Al<sub>2</sub>LiPd (Fm-3m, cubic) by HSE06 => electronic density of states near the Fermi level (within about 0.2 eV) 0.192 states/eV per atom, Fermi-surface average of v<sub>F</sub> 12.53 10⁵ m/s
Al<sub>2</sub>Ga<sub>2</sub>NP<sub>3</sub> (C2, monoclinic) by PET-OMAD-S (machine-learned potential) (remark: without LO-TO splitting) => top zone-centre optical mode 620 1/cm
B<sub>2</sub>Hf<sub>2</sub>In (Cmmm, orthorhombic) by r2SCAN => density ρ 11.04 g/cc, mean NN distance 2.271 Å, a 3.113 Å, b lattice parameter 14.23 Å, cell parameter along the c axis 3.352 Å, ⟨d⟩ from the Hf site to its 6 NNs 2.468 Å
GeS<sub>2</sub> (germanium disulfide) (Fdd2, orthorhombic), -0.8% [010] uniaxial strain by HSE06 => V/N 29 Å³/atom; vs experiment: unstrained GeS2 (Fdd2): volume 24.82 Å³/atom (diffraction)
F<sub>5</sub>ScSr (P-1, triclinic), fixed SrAuF<sub>5</sub> cell by G0W0+BSE => binding energy of the lowest Q = 0 exciton 2.206 eV, E<sub>opt</sub> (first bright exciton) 6.895 eV, BSE refractive index at 589 nm 1.421
Ge<sub>3</sub>PbSi<sub>2</sub>Sn<sub>4</sub> (R3m, rhombohedral) by PBEsol => formation energy from the elements 0.2 eV atom⁻¹
IrRuSnTi (I-4m2, tetragonal) by PBEsol => formation energy from the elements -0.6 eV atom⁻¹
As<sub>2</sub>CsNa<sub>3</sub>Rb<sub>2</sub> (R-3m, rhombohedral) by PBEsol (remark: without LO-TO splitting) => top zone-centre optical mode 270 1/cm
AsIn<sub>2</sub>P (Pmn2<sub>1</sub>, orthorhombic) by HISS => calculated E<sub>g</sub> 1.1 eV
MgCN<sub>2</sub> (magnesium cyanamide) (P6<sub>3</sub>/mmc, hexagonal) by PET-OMAD-S (machine-learned potential) => V/N 11 Å³/atom
Si<sub>6</sub>TaVW (Fmm2, orthorhombic) by PET-MAD-S 1.6 (machine-learned potential) => B<sub>0</sub> 176 GPa
PtSiTi (P6<sub>3</sub>mc, hexagonal) by HISS (remark: doubtful: it includes the strain energy of another functional's geometry) => ΔE (vs. F-43m phase) 69.34 meV atom⁻¹